crystal	symmetry	case	functional	result	observed
BP	P63/mmc	-	PBE	density of states within about 0.2 eV of the Fermi energy 0.269 states/eV per atom; average Fermi velocity 10.53 10⁵ m/s	-
MoP	P-6m2	+1.6% uniaxial strain along [0001]	r2SCAN	density of states within about 0.2 eV of the Fermi energy 0.361 states/eV per atom; average Fermi velocity 6.538 10⁵ m/s; ΔE vs. the undeformed cell 4.880 meV atom⁻¹; stress along the uniaxial loading direction (positive for tension) 6.677 GPa	-
HfMoN	P3m1	-	WC	density of states within about 0.2 eV of the Fermi energy 0.305 states/eV per atom; average Fermi velocity 5.800 10⁵ m/s	-
A15 Ta$_3$Au	-	-	SCAN	density of states within about 0.2 eV of the Fermi energy 1.341 states/eV per atom	-
cubic AgCuAl	F$\bar{4}$3m	-	r2SCAN	density of states within about 0.2 eV of the Fermi energy 0.368 states/eV per atom; average Fermi velocity 11.90 10⁵ m/s; polycrystalline shear modulus in the Voigt-Reuss-Hill approximation 9.05 GPa; polycrystalline Young's modulus (Hill) 26.32 GPa; C11 112.4 GPa; C12 88.64 GPa	-
cubic Pt (platinum)	Fm$\bar{3}$m	-	PW91	density of states within about 0.2 eV of the Fermi energy 1.913 states/eV per atom; average Fermi velocity 4.018 10⁵ m/s	-
hexagonal close-packed zirconium	-	at 1.5 gigapascals	PBEsol	density of states within about 0.2 eV of the Fermi energy 1.016 states/eV per atom; average Fermi velocity 3.388 10⁵ m/s; polycrystalline shear modulus in the Voigt-Reuss-Hill approximation 30.97 GPa; polycrystalline Young's modulus (Hill) 84.49 GPa; C11 148.2 GPa; C12 75.18 GPa	Zr (P63/mmc) at ambient pressure: Young's modulus 95 GPa (298 K, commercial purity), C11 143.4 GPa (single crystal, ultrasonic); Zr (hcp, P63/mmc) at ambient pressure: shear modulus 35 GPa, C12 72.8 GPa (single crystal, 298 K)
hexagonal CaIn$_2$	P6$_3$/mmc	-	PBEsol	density of states within about 0.2 eV of the Fermi energy 0.169 states/eV per atom; direction-averaged Drude plasma frequency 2.482 eV; Drude ħω_p (ab-plane component) 2.768 eV; unscreened plasma frequency along c 1.774 eV; ⟨ρλ⟩ (orientational average) 51.96 10⁻¹⁶ Ω m²; ρλ figure of merit for basal-plane transport 42.51 10⁻¹⁶ Ω m²	-